Calculated properties

[r2SCAN+U] AcCuO₃ (Pm3̄m, cubic): largest local moment = 0.75 μ_B, μ0M = 0.00 T, ferromagnetic stabilization energy relative to the lowest competing magnetic order = -119 meV per magnetic atom
[r²SCAN] CoNb₅ (151) surface (Cmmm, orthorhombic), spin polarization neglected: E_surf = 2.4 J/m²
[r²SCAN] La5B4N9 (Pbcm): ρ_calc = 6.01 g/cm3, signed distance to the hull of all other phases (positive above) = 3 meV atom⁻¹, cohesive energy (E_coh) = 6.43 eV per atom [measured: La5B4N9 (orthorhombic): density = 6 g/cm³ (single crystal, X-ray density)]
[HSE] InTeCl (P213): computed smallest direct gap = 2.24 eV
[r2SCAN+rVV10] In₂O₄W (C2, monoclinic): ρ_calc = 6.07 g/cm3, cohesive energy (E_coh) = 5.24 eV per atom
[r²SCAN] CuGaS₄Zn₂ (I4̄2m, tetragonal): volume = 19 Å3/atom [measured: volume = 19.03 Å³/atom (299 K, diffraction)]
[r2SCAN+rVV10] OsSbSe (P21/c), (001) surface: E_surf = 1.5 J/m²
[r²SCAN] BiKNa₁₁Nb₃O₁₆ (Cm, monoclinic): compression modulus = 65 GPa